Simulation summary

Experiment gives unstrained NiSbS (P213) a volume of 16.95 Å³/atom (diffraction). According to MACE-MPA-0 (machine-learned potential), NiSbS [P213] (+0.8% biaxial strain in the (001) plane) has a V/N of 17.8 Å³/atom.
At the PBE level, Ge15C [Amm2] shows a density of states within about 0.4 eV of the Fermi energy of 0.084 states/eV per atom.
At the PBE+D3(BJ) level, Sn3Cd3Zn2O8 [P4mm] shows a density of states within about 0.4 eV of the Fermi energy of 0.187 states/eV per atom.
At the WC level, Sn2LaRbO6 [P4/mmm] (+1.5% biaxial strain in the (100) plane) shows a calculated band-gap energy of 1.06 eV.
As measured, AlAs (F-43m) has a density of 3.73 g/cm³ (300 K). According to PBEsol, rock-salt aluminium arsenide [Fm-3m] has a density of 4.666 g/cm³, an average nearest-neighbor distance ⟨dNN⟩ of 2.627 Å, a lattice parameter a of 5.254 Å and an average nearest-neighbor distance at the 6-coordinate As site of 2.627 Å.
At the PBE+D3(BJ) level, tetragonal SiS2 [I-42d] shows a calculated Eg^dir of 2.996 eV.
At the PBE level, MoCrN2 [Pmm2] shows a lowest Γ-point phonon frequency excluding acoustic modes (imaginary reported as negative) of 169.8 1/cm.
According to vdW-DF-cx, MoNbN2 [P-3m1] has a density of states within about 0.2 eV of the Fermi energy of 0.401 states/eV per atom and a mean Fermi speed of 5.909 10⁵ m/s.
According to PW91, Pd5Co2Fe [Pm] has a total magnetic moment per atom of 1.03 Bohr magnetons per atom.
At the PBE level, a sheet of VReS4 shows a direction-averaged hole mass mh (harmonic mean) of 3.029 m_e.
According to EAM (force field), PdPtFe2 [P4/mmm] has a K0 of 190 GPa.
At the PBE level, Y3Ni4Sn2Ge2 [Immm] shows a largest local magnetic moment (spin contribution) of 0.000 μB.
At the PBEsol level, NbVN2 [P321] (on the lattice of TaNbN2) shows a calculated band-gap energy of 0.00 eV.
At the LDA level, Mg2HgS2Se [P3m1] shows a V/N of 23.8 Å³/atom.
In experiments on unstrained CuAlO2 (rhombohedral delafossite, R-3m), the highest zone-centre phonon is 767.2 cm⁻¹ (Raman spectroscopy). According to CHGNet 0.3.0 (machine-learned potential), 2H-CuAlO2 [P63/mmc] (-1.5% uniaxial strain along [0001]) (remark: without LO-TO splitting) has a highest optical phonon frequency at Γ of 686 1/cm.
According to PBEsol, Be2HgCdS4 [P3m1] (-0.75% uniaxial strain along [0001]) (remark: doubtful) has an average electronic part of the relative permittivity of 6.780.